DFT results

wurtzite AlP by WC → lowest optical phonon frequency at Γ (imaginary shown as negative) 98.55 1/cm
Mg₂GeO₄ (P-3m1), -0.8% uniaxial strain along [11-20] by r2SCAN → calculated band-gap energy 4.23 eV [experiment: Mg2GeO4 (spinel, Fd-3m): optical gap = 5.1 eV (film, spectroscopic ellipsometry)]
ilmenite-type ZnGeO₃, -0.5% biaxial strain in the (10-10) plane by PBE → cell volume per atom 10.2 Å3/atom
Li₂Cu₂WS₄ (I-42m) by PBE → electronic density of states near the Fermi level (within about 0.2 eV) 0.824 states/eV per atom
W₄Mo (R-3m), +1% biaxial strain in the (0001) plane by PBEsol → calculated band-gap energy 0.00 eV
SnSe₂, 2D sheet, +1.2% biaxial strain in its plane by PBE → ionisation energy 6.15 eV
Bi₂Te₃ (R-3m), at 4.5 GPa by optB88-vdW → calculated band-gap energy 0.23 eV [experiment: Bi2Te3 (tellurobismuthite, R-3m) at ambient pressure: band gap = 0.15 eV]
B1 AlN, at 10 GPa by PBEsol+D3(BJ) → incompressibility 314 GPa [experiment: AlN (Fm-3m) at ambient pressure: bulk modulus = 304 GPa (shock compression equation of state)]
Hf₂SnSiO₈ (I-4m2) by PET-OMat-S (machine-learned potential) → elastic modulus C44 53.05 GPa, Poisson's ratio (Voigt–Reuss–Hill average) 0.429, aggregate compressional wave velocity V_P 5.732 km/s, isotropic aggregate V_S 2.022 km/s, elastic Debye temperature θ_D 297.5 K
VOBr, 2D sheet, +1% uniaxial strain along a shortest lattice vector by PBE → work function Φ 5.03 eV
fluorite-type PtGa₂ (Fm-3m), on the lattice of PtAl2 by PBE → incompressibility 136 GPa
Zr₂S₂SeTe (Pm) by vdW-DF (remark: doubtful: it includes the strain energy of another functional's geometry) → heat of formation -1.34 eV/atom